Simulation summary

Mg2RuSn [P63/mmc] was studied in PBEsol, where its near-Fermi-level density of states (DOS, window half-width ≈ 0.2 eV) equals 0.602 states/eV per atom, its isotropic shear modulus μ (Hill approximation) equals 38.92 GPa, its isotropic Young's modulus in the Voigt–Reuss–Hill (VRH) scheme equals 102.3 GPa, its C11 equals 180.3 GPa, its C12 equals 105.6 GPa and its C13 equals 40.31 GPa.
Within PBEsol, AgCdAlS3 [Cm] is found to have a heat of formation of -0.70 eV per atom.
CsCl-type AlCo (+4.5% shear, axes [001] and [110]) was studied in MEAM (force field) (remark: without LO-TO splitting), where its maximum zone-center phonon frequency (no LO-TO splitting) equals 345 1/cm.
Within SevenNet-l3i5 (machine-learned potential), Sr2CN2F2 [P-3m1] (+1% uniaxial strain along [1-100], other dimensions held) is found to have a strain energy of 0.469 meV per atom and an applied uniaxial stress (σ > 0 for tension) of 0.863 GPa.
Within BEEF-vdW, CGeSi2 [Fmm2] is found to have a near-Fermi-level density of states (DOS, window half-width ≈ 0.2 eV) of 0.034 states/eV per atom.
Within HSE06, potassium sodium thallium oxide (KNaTl2O2) [Cm] is found to have a transverse elastic wave velocity in the polycrystal of 1.351 km/s and an elastic-constant Debye temperature TD of 158.4 K.
Within PET-OMat-S (machine-learned potential), C2Hf3MoN4Zr2 [Amm2] is found to have an isotropic shear modulus μ (Hill approximation) of 150.9 GPa, an isotropic Young's modulus in the Voigt–Reuss–Hill (VRH) scheme of 376.3 GPa, a highest phonon frequency at q = 0 for the cell used in the calculation of 631.8 1/cm, a Voigt-Reuss-Hill Poisson ratio ν_VRH of 0.247, a longitudinal wave speed cL in a polycrystal of 6.565 km/s and a transverse elastic wave velocity in the polycrystal of 3.808 km/s.
Within MACE-MPA-0 (machine-learned potential), Mg2Zn3Se5 [R3m] is found to have an isotropic shear modulus μ (Hill approximation) of 21.51 GPa, an isotropic Young's modulus in the Voigt–Reuss–Hill (VRH) scheme of 56.68 GPa, a C11 of 83.39 GPa, a C12 of 40.71 GPa, a C13 of 30.46 GPa and a C33 of 96.75 GPa.
Within HSE06, magnesium indium zinc fluoride (MgIn2ZnF6) [Fm-3m] is found to have an electron band mass of 0.43 mₑ.
Within vdW-DF, Pd5Al7 [I4mm] (remark: doubtful: it includes the strain energy of another functional's geometry) is found to have a heat of formation of -0.58 eV per atom.
the Mg-Cd-Ir compound MgCd2Ir9 [Imm2] was studied in MACE-MPA-0 (machine-learned potential), where its incompressibility equals 236 GPa.
the Cr-Au compound CrAu4 [C2/m] was studied in HISS, where its volume equals 17.3 Å^3/atom.
Within r2SCAN, hafnium titanium tantalum nitride (Hf2TiTaN) [P4/mmm] is found to have an incompressibility of 179 GPa.
cesium actinium fluoride (CsAcF4) [P4/mmm] was studied in PBEsol+SOC, where its heat of formation equals -3.71 eV per atom.
Zn3MoN4 [I-42m] was studied in PET-OMat-S (machine-learned potential), where its isotropic shear modulus μ (Hill approximation) equals 61.74 GPa, its isotropic Young's modulus in the Voigt–Reuss–Hill (VRH) scheme equals 160.8 GPa, its C11 equals 191.7 GPa, its C12 equals 106.3 GPa, its C13 equals 109.6 GPa and its C33 equals 187.3 GPa.
B2 FeSi ((111) in-plane biaxial strain of +2%, no out-of-plane cell relaxation) was studied in r2SCAN, where its calculated electronic band gap equals 0.00 eV. As measured, unstrained FeSi (cubic B20, P213) has a band gap of 0.07 eV (single crystal, infrared reflectivity).
Within r²SCAN+D3(BJ), Pt2S6SeSn2Te [Cm] is found to have a heat of formation of -0.52 eV per atom.
the Y-Pd-Ag compound Y3PdAg2 [P4/mmm] (under 1.5 GPa pressure) was studied in r²SCAN+SOC, where its near-Fermi-level density of states (DOS, window half-width ≈ 0.2 eV) equals 0.665 states/eV per atom.
Within r²SCAN+D3(BJ), CaOSZn [P6_3mc] (uniaxial strain ε = -0.75% along [11-20]) is found to have a calculated electronic band gap of 3.46 eV. In experiments on unstrained CaOSZn (hexagonal, P63mc), the band gap is 3.7 eV.
Within HSE06, the Mn-Pd-In compound MnPd2In [Fm-3m] (under biaxial strain of -0.75% in the (001) plane) is found to have a volume of 16.5 Å^3/atom.
Bi2In2O5S [P1] was studied in PBEsol, where its electron band mass equals 0.45 mₑ.
Within HSE06, the Nb-Cu-Ni compound NbCuNi6 [Cmmm] (under 8 GPa pressure) is found to have a volume of 11.0 Å^3/atom.
the Cd-La-Y compound CdLaY [Cmcm] was studied in r2SCAN (remark: doubtful), where its isotropically averaged Drude plasma energy equals 2.475 eV and its ρ × λ (directional average) equals 27.69 10⁻¹⁶ Ω m².
Within HSE06, the Ta-Rh-Pt-Cu compound TaRhPtCu [F-43m] (remark: doubtful: the cell is unstable against strain in DFT) is found to have a C11 of 96.91 GPa, a C12 of 317.1 GPa and a C44 of 108.9 GPa.